DFT results

Ba8As2Se5 (space group I4/mmm, #139) by r²SCAN+rVV10 => modulus of elasticity in shear 19 GPa, Young's modulus 47 GPa
ordered Sr0.5Ca0.5O2 (space group P4/mmm, #123) by HSE06 hybrid DFT => calculated electronic band gap 4.80 eV
KSH (space group P21/m), (10-1) surface by r2SCAN meta-GGA => E_surf 0.20 J m-2
(001)-oriented Co5Au2Al6 surface (space group I4/mmm, #139), slab: large by r2SCAN meta-GGA => oxygen adsorption energy calculated with the r²SCAN functional 2.06 eV
AcRu2Ge2 (space group I4/mmm), (001) surface, another cut by DFT (PBEsol) => E_surf 1.34 J m-2
Ga2GeS (space group I-42d) by HSE06 hybrid DFT => calculated electronic band gap 1.65 eV
(10-1)-oriented Mg2Zr5O12 surface (space group P-1, #2) by r2SCAN meta-GGA => ionisation energy 6.66 eV
Au3Ti10N9 (space group P-3m1, #164) by r2SCAN meta-GGA => ΔE_f -1.64 eV atom⁻¹
Mn2FeRh3PdIn (space group Pmn2_1, #31) by r2SCAN meta-GGA => magnetic moment 1.71 μB/atom
Mn3FeCo4Sb2 (space group R-3m), (10-14) surface by r2SCAN meta-GGA => E_surf 1.96 J m-2
Cu2InS3 (space group Cc, #9) by r2SCAN meta-GGA => volume 19.8 Å³ per atom
(11-20)-oriented Mo5N6 surface (space group P6_3/mcm, #193), slab: large by learned potential, on a structure that it relaxed and DFT didn't => hydrogen adsorption energy predicted by a machine-learning interatomic potential on a structure optimised by the potential rather than by DFT -0.81 eV, nitrogen adsorption energy predicted by a machine-learning interatomic potential on a structure optimised by the potential rather than by DFT -0.26 eV, MLIP-predicted adsorption energy difference (H minus N) at the MLIP-optimized geometry without DFT reoptimization -0.54 eV
LaAl3O6 (space group C2/c, #15) by r²SCAN+rVV10 => ΔE_f -3.41 eV atom⁻¹
HoS (space group Fm-3m) by HSE06 hybrid DFT => volume 20.4 Å³ per atom [expt.: volume 20.36 Å³/atom (diffraction)]
PdAg3 (space group I4/mmm) by r2SCAN meta-GGA => incompressibility 121 GPa
Ni2Si (space group P-62m, #189) by r2SCAN meta-GGA => root-mean-square Fermi speed ⟨v_F²⟩^(1/2) 4.69 10⁵ m/s, Drude plasma frequency for E ∥ a 3.57 eV, ħω_p,b 3.57 eV, ω_p,c 4.80 eV
CrB-type MnB by r2SCAN meta-GGA => magnetic moment 1.04 μB/atom [expt.: saturation moment per atom 0.77 μB (10 K, vibrating-sample magnetometry)]
Cs2Al4Sb3Te2I (space group P-4m2, #115) by r²SCAN+rVV10 => volume 34.2 Å³ per atom
CsLaTaNbO7 (space group Pc, #7) by r2SCAN meta-GGA => calculated electronic band gap 2.53 eV
Cu2MoTe4 (space group I-43m, #217) by r2SCAN meta-GGA => magnetic moment 0.00 μB/atom
(112)-oriented Pb15MoS16 surface (space group I4/mmm, #139) by r²SCAN+rVV10 => E_surf 0.48 J m-2
La4Cu3Ge2O6 (space group P-3m1, #164) by r2SCAN meta-GGA => volume 15.9 Å³ per atom
BaPbI (space group R-3m, #166) by HSE06 hybrid DFT => calculated min. direct gap 0.28 eV
Zr2N (space group P42/mnm), face: (1 1 1) by r2SCAN meta-GGA => minimum surface energy among terminations of the (111) plane 1.85 J m-2, Φ_(111) (most stable termination) 4.05 eV